{"formula": "MoTcCH", "sg": "R3m", "xc": "r2SCAN", "total magnetic moment per atom [μ_B/atom]": 0.00}
{"formula": "tetragonal Li4NH", "sg": "No. 88", "xc": "r2SCAN", "mean atomic volume [Å3/atom]": 9.6, "measured": "volume = 9.79 Å³/atom (293 K, diffraction)"}
{"formula": "SrMg3Ga", "sg": "P4/nmm", "case": "wavelength: 300, thickness: 10", "xc": "PBEsol", "smallest principal value of ħω_p [eV]": 2.28, "reflectance at 300 nm [%]": 77, "localised surface plasmon Q factor (−ε1/ε2) for 300 nm light": 2.61, "L* colour parameter": 87, "color coordinate a*": -1, "b* value": -6}
{"formula": "rhombohedral TiHfMg2O6", "sg": "No. 146", "xc": "r²SCAN+rVV10", "E_f [eV per atom]": -3.37}
{"formula": "orthorhombic Rb2H2TeSe", "sg": "No. 26", "xc": "DD-RSH-CAM with spin-orbit coupling", "calculated Eg [eV]": 3.97}
{"formula": "Cs2PbF6", "sg": "P-3m1", "xc": "HSE06", "E_f [eV per atom]": -2.50}
{"formula": "cubic BeTcSc2", "sg": "No. 225", "xc": "r2SCAN", "total magnetic moment per atom [μ_B/atom]": 0.00}
{"formula": "rhombohedral GaMg2CaN3", "sg": "No. 160", "xc": "HSE06", "calculated minimum vertical gap between the valence and conduction bands [eV]": 1.59}
{"formula": "rhombohedral W2PbTl2O8", "sg": "No. 166", "xc": "r²SCAN+rVV10", "E_f [eV per atom]": -1.89}
{"formula": "tetragonal RhLi2Si2", "sg": "No. 141", "xc": "r2SCAN", "calculated Eg [eV]": 0.00}
{"formula": "2H-NbLiS2", "sg": "No. 194", "xc": "r²SCAN+rVV10", "hole effective mass in the heaviest direction [m₀]": 0.63, "separation ΔE between the top valence band and the next lower band at the hole band edge [eV]": 1.01, "minimum CB to CB+1 separation ΔE_min around the CBM [eV]": 0.48, "minimum same-k energy spacing between the topmost valence band and the next near the valence band maximum [eV]": 0.67}
{"formula": "monoclinic Bi2TlCsS4", "sg": "No. 10", "xc": "r²SCAN+rVV10", "mean atomic volume [Å3/atom]": 28.5}